Computed values

Task: estimate the HSE06@PBE result for trigonal AlGa2As3 in P3m1 (using the Ga2AlP3 cell parameters).
Answer: computed band-gap energy 1.81 eV

Task: estimate the GW (G0W0 from LDA) result for NaCl-type barium monosulfide (P = 1.5 GPa).
Answer: computed band-gap energy 3.58 eV
When BaS (Fm-3m) at ambient pressure is measured, the optical gap is 3.88 eV (at an unstated temperature).

Task: estimate the LDA result for trigonal ordered Sn0.25Si0.75C in P3m1 (+1.5% biaxial strain parallel to (0001)).
Answer: computed band-gap energy 1.22 eV

Task: estimate the LDA result for hexagonal ReW3Se8 in P-6m2 (P = 4.5 GPa).
Answer: computed band-gap energy 0.00 eV

Task: estimate the r²SCAN result for trigonal Sn2TiS5Se in P3m1 (using the HfSn2S5Se cell parameters).
Answer: computed band-gap energy 0.65 eV

Task: estimate the optB88-vdW result for hexagonal MoTiGe2 in P-6m2 (+2.4% (0001) biaxial strain, out-of-plane dimension fixed).
Answer: computed band-gap energy 0.00 eV

Task: estimate the MS2 result for cubic calcium metastannate in Pm-3m (using the PbSnO3 cell parameters).
Answer: computed band-gap energy 1.78 eV
In the lab, unstrained CaSnO3 (orthorhombic perovskite) shows a band gap of 4.4 eV.

Task: estimate the GW (G0W0 from LDA) result for cubic strontium titanium oxide in Pm-3m (Pmmm initial structure).
Answer: computed band-gap energy 3.38 eV
Measurements on it find a band gap of 3.25 eV (perovskite, ellipsometry).

Q: What does PBE give for Ni2AlAs in Pmn21 (+0.8% biaxial strain in the (001) plane)?
A: The computed band-gap energy is 0.00 eV.

Task: estimate the PBE result for a 2D sheet of ReWS4 (uniaxial strain εyy = -2%, y in-plane and ⊥ shortest lattice vector).
Answer: computed band-gap energy 0.00 eV

Task: estimate the r²SCAN result for Ni6CSn2 in P-62m.
Answer: computed band-gap energy 0.00 eV

Q: What does optB86b-vdW give for rhombohedral AlBiO3 in R32?
A: The computed band-gap energy is 1.30 eV.

Q: What does PBEsol give for AlF3 in Pm-3m (-1.5% uniaxial strain along [001])?
A: The computed band-gap energy is 7.61 eV.
Experimentally, unstrained AlF3 (R-3c) has a band gap of 11.0 eV (approximate value).

Task: estimate the B3LYP result for trigonal titanium(IV) oxide in P3121.
Answer: computed band-gap energy 5.24 eV
Measurements on TiO2 (phase not stated) find a band gap of 3.2 eV (pure).

Task: estimate the PBE0@PBE result for LN-type zinc tin trioxide (+2% strain along [11-20], no Poisson relaxation).
Answer: computed band-gap energy 3.59 eV
As measured, unstrained ZnSnO3 (R3c) has a band gap of 3.4 eV.

Q: What does PBEsol give for tetragonal In2Ti3Zr3C2 in P-4m2 (+0.75% biaxial strain parallel to (001))?
A: The computed band-gap energy is 0.00 eV.

Task: estimate the PBE result for cubic Au7Ag in Fm-3m.
Answer: computed band-gap energy 0.00 eV

Q: What does r2SCAN+D3(BJ) give for trigonal SnSbBr in P3m1 (using the SnAsBr cell parameters)?
A: The computed band-gap energy is 0.00 eV.

Q: What does r2SCANh+SOC give for cubic thorium oxide in Fm-3m (+2% biaxial strain parallel to (001))?
A: The computed band-gap energy is 5.67 eV.
Measurements on unstrained ThO2 (fluorite (cubic), Fm-3m) find a band gap of 5.4 eV (single crystal, spectroscopic ellipsometry).

Q: What does GW (G0W0 from PBE) give for tetragonal SnZrO4 in I-4m2?
A: The computed band-gap energy is 4.89 eV.

Q: What does GW (G0W0 from PBE) give for Sn2GeSiO8 in P2/m?
A: The computed band-gap energy is 3.30 eV.

Task: estimate the B3PW91 result for rhombohedral SnPbSTe in R3m (P = 0.5 GPa) (remark: doubtful: the step to a band edge, which was taken from another method's bands, may not hold here).
Answer: computed band-gap energy 0.89 eV

Task: estimate the r²SCAN result for Lu8Te in P-62m (-3% uniaxial strain along [11-20]).
Answer: computed band-gap energy 0.00 eV

Q: What does PBE give for tetragonal ordered Hf2Al0.5Ga0.5 in P4/mcc?
A: The computed band-gap energy is 0.00 eV.

Q: What does GFN1-xTB (tight binding) give for trigonal Ti3O in P312 (+2% (0001) biaxial strain, out-of-plane dimension fixed)?
A: The computed band-gap energy is 0.00 eV.

Task: estimate the PBEsol result for hexagonal AuAgCo2 in P-6m2.
Answer: computed band-gap energy 0.00 eV

Q: What does PBEsol give for tetragonal GaPb2 in I4/mmm?
A: The computed band-gap energy is 0.00 eV.

Q: What does r²SCAN give for TiTa2Nb2Ru5 in P4/mmm (+3% biaxial strain in the (001) plane, other dimensions held)?
A: The computed band-gap energy is 0.00 eV.

Q: What does r²SCAN give for monoclinic AlInNSb in Cm (+2% biaxial strain parallel to (010))?
A: The computed band-gap energy is 0.00 eV.

Q: What does HSE06@PBE give for trigonal ordered Mg0.5Zn0.5O in P3m1 (+1.2% axial strain in the [0001] direction)?
A: The computed band-gap energy is 3.43 eV.
In experiments on Mg0.5Zn0.5O (alloy), the band gap is 4.5 eV (film, metastable solid solution).

Q: What does HSE06@PBE give for monoclinic MoW2S3Se3 in Cm (+1.5% (001) biaxial strain, out-of-plane dimension fixed)?
A: The computed band-gap energy is 1.29 eV.

Task: estimate the HSE06 result for orthorhombic AlCrO2Cl2 in Pmm2 (-1.5% axial strain in the [010] direction).
Answer: computed band-gap energy 3.48 eV